DFT results

jacobsite (manganous ferrite), on the r2SCAN+U structure by r2SCAN+U with independent particles and HSE06's gap (remark: at long wavelengths) => n 2.31, birefringence magnitude 0.000; vs measured: refractive index 2.3 (jacobsite, at 589 nm)
cubic barium metastannate in Pm-3m by r2SCAN+D3 (remark: of the electrons alone, at long wavelengths) => n 2.08, birefringence magnitude 0.000; vs measured: refractive index 2.07 (single crystal, at 800 nm, melt-grown, ellipsometry)
γ-copper monobromide in F-43m, on the r2SCAN+rVV10 structure by r²SCAN (remark: of the electrons alone, at long wavelengths) => n 2.26, birefringence magnitude 0.000; vs measured: refractive index 2.116 (cubic, at 589 nm)
thallium titanyl phosphate in Pna21 by r2SCANh (remark: of the electrons alone, at long wavelengths) => n 2.00, birefringence magnitude 0.0686
rhombohedral dibismuth tritelluride in R-3m, on the r2SCAN+rVV10 structure by r2SCAN+rVV10 with independent particles and G0W0's gap (remark: at long wavelengths) => n 4.94, birefringence magnitude 0.233; vs measured: refractive index 9.2 (single crystal, at 11000 nm, 118 K, infrared)
manganese tungsten oxide in P2/c, on the r2SCAN+U structure by r2SCAN+U with independent particles and HSE06's gap, at 589 nm => n 2.35, birefringence magnitude 0.208; vs measured: refractive index 2.22 (huebnerite, at 589 nm), size of the birefringence 0.13 (hübnerite, single crystal, at 589 nm)
gadolinium orthoaluminate perovskite in Pnma, on the r2SCAN+D4 structure by HSE (remark: on the structure from r²SCAN+D4, of the electrons alone, at long wavelengths) => n 1.98, birefringence magnitude 0.0282
BiMg2VO6 in Pnma by DFT-LDA (remark: of the electrons alone, at long wavelengths) => n 2.04, birefringence magnitude 0.140
Gd-211 (Gd-211) by RPBE (remark: of the electrons alone, at long wavelengths) => n 2.52, birefringence magnitude 0.409
BaNiF4 in Cmc21 by RPBE (remark: of the electrons alone, at long wavelengths) => n 1.68, birefringence magnitude 0.172
(NH4)6Sb4(SO4)3F12 in P3 by BLYP (remark: it relaxed far from the starting structure; of the electrons alone, at long wavelengths) => n 1.56, birefringence magnitude 0.0151
rock-salt silver monobromide in Fm-3m, on the r2SCAN structure by r2SCAN with independent particles and r2SCAN's gap, at 589 nm => n 2.45, birefringence magnitude 0.000; vs measured: refractive index 2.2 (mid-IR optics)
K2CrO4 in Pnma by RPBE (remark: it relaxed far from the starting structure; of the electrons alone, at long wavelengths) => n 1.58, birefringence magnitude 0.00461; vs measured: refractive index 1.7261 (tarapacaite, at 589 nm)
wulfenite (PbMoO4) in I41/a by DFT-LDA (remark: of the electrons alone, at long wavelengths) => n 2.40, birefringence magnitude 0.120; vs measured: refractive index 2.4 (wulfenite, at 589 nm, single value listed), size of the birefringence 0.121 (wulfenite, at 589 nm, uniaxial negative)
magnesite (magnesium carbonate) in R-3c by PBE0 (remark: of the electrons alone, at long wavelengths) => n 1.61, birefringence magnitude 0.170; vs measured: refractive index 1.65 (magnesite, at 589 nm, mean of the principal indices), size of the birefringence 0.202 (magnesite, single crystal, at 589 nm)
BeAl2O4 in Pnma by GGA-PBEsol (remark: of the electrons alone, at long wavelengths) => n 1.79, birefringence magnitude 0.00860; vs measured: refractive index 1.748 (chrysoberyl, natural mineral), size of the birefringence 0.009 (chrysoberyl, single crystal, approximate)
sillenite-type Bi12GeO20, on the r2SCAN structure by r2SCAN with spin-orbit coupling, by independent particles and with the shift to HSE06's gap, at long wavelengths => n 2.37, birefringence magnitude 0.000; vs measured: refractive index 2.5476 (sillenite, single crystal, at 632.8 nm)
orthorhombic I in Cmce by DFT-LDA (remark: of the electrons alone, at long wavelengths) => n 4.49, birefringence magnitude 4.23; vs measured: refractive index 3.34 (at 1800 nm)
zinc-blende AlAs in F-43m, on the r2SCAN structure by GGA-PBEsol (remark: on the structure from r²SCAN, of the electrons alone, at long wavelengths) => n 3.09, birefringence magnitude 0.000; vs measured: refractive index 2.97 (at 900 nm)
Ba3MgNb2O9 in P-3m1 by PBE+D3 (remark: of the electrons alone, at long wavelengths) => n 2.20, birefringence magnitude 0.0378
chalcopyrite zinc silicon diarsenide by revPBE+D3 (remark: of the electrons alone, at long wavelengths) => n 3.50, birefringence magnitude 0.0341; vs measured: refractive index 3.1 (experimental value quoted from a compilation)
fluorite ceric oxide by r²SCAN (remark: of the electrons alone, at long wavelengths) => n 2.65; vs measured: refractive index 2.4
Mg3(BO3)2 in Pnnm by HSE (remark: of the electrons alone, at long wavelengths) => n 1.64, birefringence magnitude 0.0204; vs measured: refractive index 1.6527 (at 589 nm, least principal value, 298 K)
cubic SrTiO3 in Pm-3m by revPBE+D3 (remark: of the electrons alone, at long wavelengths) => n 2.49, birefringence magnitude 0.000; vs measured: refractive index 2.409 (single crystal, at 589 nm, Verneuil boule); SrTiO3 (phase not stated): size of the birefringence 0.001 (single crystal, 99% 18O-substituted, ferroelectric, approximate low-temperature maximum, zero field, rotating analyzer)
yttrium iron garnet in Ia-3d by PBE+U (remark: of the electrons alone, at long wavelengths) => n 2.39, birefringence magnitude 0.000; vs measured: refractive index 2.22 (single crystal, at 1153 nm)
ZrSe3 in P21/m, on the r2SCAN+rVV10 structure by r2SCAN+rVV10 with independent particles and r2SCAN+rVV10's gap (remark: at long wavelengths) => n 3.26, birefringence magnitude 0.673
cubic perovskite barium lithium fluoride, on the r2SCAN structure by r2SCAN with independent particles and HSE06's gap, at 589 nm => n 1.57, birefringence magnitude 0.000; vs measured: refractive index 1.544 (at 632.8 nm)
thenardite (Na2SO4) in Fddd by PBE+D3 (remark: of the electrons alone, at long wavelengths) => n 1.51, birefringence magnitude 0.0153; vs measured: refractive index 1.464 (at 589 nm, single value), size of the birefringence 0.013 (thenardite)
corundum-type chromium sesquioxide, on the r2SCAN+rVV10 structure by HSE (remark: on the structure from r²SCAN+rVV10, of the electrons alone, at long wavelengths) => n 2.30, birefringence magnitude 0.0441; vs measured: refractive index 2.5 (eskolaite, approximate value)
Ni3(BO3)2 in Pnnm by GGA-PBEsol (remark: of the electrons alone, at long wavelengths) => n 2.73, birefringence magnitude 0.195
bismuth orthogermanate in I-43d by RPBE (remark: of the electrons alone, at long wavelengths) => n 2.09, birefringence magnitude 0.000; vs measured: refractive index 2.15 (298 K)
perovskite potassium metatantalate by r²SCAN (remark: of the electrons alone, at long wavelengths) => n 2.21; vs measured: refractive index 2.24 (cubic perovskite, at 633 nm, 298 K)